Q: What does r2SCAN give for Ca5Al2 (No. 166)?
A: The ΔE_f is -0.16 eV/atom.

Q: What does r2SCAN give for a (103)-oriented Tc2FeAl3 surface (No. 47)?
A: The workfunction is 4.53 eV.

Q: What does derived from G0W0@HSE06 give for BaPtO3 (P63mc)?
A: The E_g(G0W0) − E_g(HSE06) is 0.83 eV.

Task: estimate the HSE06 result for La3Cu3Bi4 (No. 220).
Answer: computed bandgap energy 0.53 eV

Task: estimate the r²SCAN+U result for BaNi2(AsO4)2 (No. 148).
Answer: volume per atom 12.9 Å3/atom
Measurements on BaNi2(AsO4)2 (R-3) find a volume of 12.82 Å³/atom (diffraction).

Q: What does PBEsol+DMFT at 600 K, paramagnetic give for Ba4FeTaO8 (No. 65) (double counting: following, bands: pbesol, kelvin: 600)?
A: The computed energy gap of the paramagnetic state from dynamical mean-field theory is 2.69 eV, the largest persistent on-site moment along one axis in the paramagnetic DMFT solution is 4.72 Bohr magnetons and the largest unscreened (instantaneous) local moment along one axis within DMFT is 4.74 Bohr magnetons.

Task: estimate the r2SCAN result for Ti3PtN (No. 167).
Answer: density 8.60 g/cm³, E_compound − E_competing phases -46 meV per atom, cohesive energy per atom 6.26 eV/atom and electronic density of states at the Fermi level N(E_F) 0.54 per eV per atom

Q: What does r2SCAN give for a (11-20)-oriented BaAu5 surface (No. 191)?
A: The workfunction is 4.24 eV.

Q: What does r2SCAN give for KRuO4 (I41/a)?
A: The frequency of the softest optical mode at the Brillouin-zone center is 64 cm^-1 and the highest Γ-point phonon frequency without LO–TO splitting is 907 cm^-1.

Task: estimate the r²SCAN+U result for Ti2V4O9 (No. 165).
Answer: ΔE_f -2.79 eV/atom

Q: What does r2SCAN give for RuIn2 (No. 123)?
A: The ΔE_f is -0.17 eV/atom.

Q: What does HSE06 with spin-orbit coupling give for Lu4Hf3O12 (No. 2)?
A: The proportion of Rashba-type spin texture at the CB edge calculated with HSE06 is 0.00 %, the ΔE_valley (VBM, HSE06) is 0.000 meV and the difference between the minimum direct gap and the fundamental gap (HSE06+SOC) is 0.00 eV.